cubic GaP by hybrid DFT (HSE06) -> isotropic shear modulus 57.4 GPa, isotropic Young's modulus 141 GPa, isotropic Poisson's ratio 0.230, elastic constant C11 141 GPa, elastic constant C12 60.2 GPa, elastic constant C13 60.2 GPa; vs experimental value: shear modulus 56.5 GPa, Young's modulus 140 GPa, Poisson's ratio 0.31 (single crystal), C11 140.5 GPa (quoted from Yogurtcu et al. 1981), C12 62.53 GPa (single crystal, 300 K)